DFT-r2SCAN gives BaRu2O6 (P-31m) a bulk elastic modulus of 100 GPa. Slack's formula on r²SCAN's elastic constants gives MgTiN<sub>2</sub> (P2/c, #13) a lattice thermal conductivity estimated with the Slack equation at 300 K of 88.26 W/(m K). DFT-r2SCAN predicts that Gd<sub>2</sub>Ge<sub>2</sub>O<sub>7</sub> (gadolinium digermanate) (P1, #1) has an enthalpy of formation of -2.8 eV/atom. DFT-r2SCAN predicts that hexagonal La(OH)3 (P63/m) has an enthalpy of formation of -2.1 eV/atom. As measured, it has a formation enthalpy of -1410 kJ/mol (298.15 K). phonons alone in PBEsol, with the spins held in order, at 300 K gives Fe<sub>2</sub>Pt<sub>5</sub> (C2/c, #15) an electronic mean free path ℓ (300 K, phonon scattering only) of 13.4 nm and an electron-phonon resistivity ρ<sub>e</sub>-ph at T = 300 K of 22.15 μΩ·cm. DFT-r2SCAN predicts that In<sub>2</sub>Ga<sub>4</sub>O<sub>9</sub> (P-3c1, #165) has an enthalpy of formation of -1.9 eV/atom. r²SCAN+rVV10 predicts that SbSe2 (C2/m) has a bulk elastic modulus of 29 GPa. r²SCAN+D3 gives Al<sub>2</sub>BiAs (I-42d, #122) a Debye sound velocity of 2.84 km s⁻¹, a maximum sound velocity over all directions of 4.80 km s⁻¹, a minimum sound velocity over all directions of 2.10 km s⁻¹, a characteristic acoustic impedance of the polycrystalline material of 23.7 MRayl and a minimum lattice thermal conductivity at 300 K (Cahill model) of 0.57 W/(m K). DD-RSH-CAM gives BeAl<sub>2</sub>O<sub>4</sub> (beryllium aluminium oxide) (Pnma, #62) a calculated band gap of 10.4 eV. When BeAl2O4 (Pnma) is measured, the band gap is 9.0 eV (approximate value). DFT-PBEsol predicts that CaFe2O4-type CaCo<sub>2</sub>O<sub>4</sub> (temperature: 300) has a c-axis lattice thermal conductivity at 300 K (BTE, PBEsol) of 15.39 W/(m K). DFT-r2SCAN predicts that SrZnB<sub>2</sub>O<sub>5</sub> (C2, #5) (remark: without LO-TO splitting) has a top zone-centre optical mode of 1371 1/cm. DFT-r2SCAN gives DyNi₂Ga (#33) (spin-orbit: if heavy) an electrical resistivity of a square nanowire 8 nm wide at 300 K (r2SCAN, with any SOC correction) of 84.5 μΩ·cm. r²SCAN+rVV10 gives Ga<sub>2</sub>SnBi<sub>2</sub>(1 0 3) surface (I4/mmm, #139) (remark: perhaps lowered by a distortion) an E<sub>surf</sub> of 0.5 J m⁻². an optimally tuned hybrid with spin-orbit coupling gives BiCuO<sub>2</sub> (P2<sub>1</sub>/m, #11) a calculated band gap of 2.1 eV. DFT-r2SCAN gives the (21-31) surface of Sc3AlO6 (R-3) an E<sub>surf</sub> of 1.5 J m⁻². DFT-r2SCAN gives YGe<sub>3</sub>(1 5 0) surface (Cmcm, #63) an E<sub>surf</sub> of 1.0 J m⁻². DFT-r2SCAN gives La<sub>5</sub>As<sub>4</sub>S (I4/m, #87) a V/N of 29 A^3/atom. DFT-r2SCAN predicts that Sc<sub>6</sub>Ni<sub>16</sub>Si<sub>7</sub>(1 0 0) surface (Fm-3m, #225) has an E<sub>surf</sub> of 2.1 J m⁻². DFT-r2SCAN predicts that ZrAl<sub>4</sub>C<sub>4</sub> (P-3m1, #164) has a G-modulus of 138 GPa and a Young's modulus (Y) of 332 GPa. HSE06+D3 gives Ag<sub>2</sub>GeTe<sub>2</sub>Se (Cmc2<sub>1</sub>, #36) a calculated band gap of 0.7 eV. DFT-r2SCAN predicts that Mo3Zn2N (P4132) has a D<sub>calc</sub> of 9.26 g/cm^3, a formation energy ΔE<sub>cp</sub> relative to the most competing phases of 33 meV per atom, a cohesive energy per atom of 4.31 eV/atom and a total density of states (TDOS) at E<sub>F</sub> of 0.54 per eV per atom. a fit to the RPA's screening (on r²SCAN's bands) gives AsSe<sub>2</sub> (P2<sub>1</sub>, #4) an inverse range of the dielectric screening of 1.20 Å⁻¹. DFT-HSE06 gives Pr<sub>2</sub>PdO<sub>4</sub> (Cmce, #64) (remark: 4f levels left out) a calculated minimum direct band gap of 1.53 eV and a calculated E<sub>g</sub> (with SOC) of 1.43 eV. DFT-HSE06 predicts that Mg<sub>3</sub>MoO<sub>6</sub> (R3, #146) has a calculated band gap of 4.0 eV. DFT-r2SCAN predicts that Ba<sub>2</sub>CoTeO<sub>6</sub> (P-3m1, #164) has a V/N of 14 A^3/atom. DFT-HSE06 gives Ba<sub>3</sub>Lu<sub>4</sub>O<sub>9</sub> (R3, #146) a V/N of 16 A^3/atom. When it is measured, the volume is 16.24 Å³/atom (diffraction). r²SCAN+rVV10 gives Zr<sub>5</sub>Sn<sub>4</sub> (P6<sub>3</sub>/mcm, #193) a magnetization M of 0.0 μB per atom. r²SCAN+rVV10 gives Ta3W2 (I4/mmm) a spectral width of the hyperbolic region of 0.00 eV, a CIELAB chroma C*<sub>ab</sub> of 3, a L* value of 78, an a* (+ red, − green) of 0.00, a CIELAB yellow-blue coordinate b* of 3 and a smallest eigenvalue of the plasma frequency tensor of 6.13 eV. DFT-HSE06 predicts that SrLa<sub>2</sub>WO<sub>7</sub> (P2<sub>1</sub>/c, #14) has a magnetization M of 0.0 μB per atom. Meep, on r²SCAN predicts that Na12Hg (Im-3) has a wire-grid extinction ratio (ER) at λ = 248 nm of -19.1 dB and a pass-axis transmittance of the wire grid at 248 nm of 1 %. the Bethe-Salpeter equation (on r²SCAN's bands) gives SrCaTi2O6 (Cmcm) an E<sub>b</sub>^BSE (lowest singlet exciton) of 0.438 eV, an energy of the lowest singlet exciton relative to the lowest triplet of 21.0 meV, an energy spacing from the lowest singlet exciton (S<sub>1</sub>) to the first nondark one of 249 meV and an energy offset ΔE of the lowest optically bright exciton from the lowest singlet state of 249 meV. DFT-r2SCAN gives Ni<sub>5</sub>Ge (Cmme, #67) a magnetization M of 0.0 μB per atom.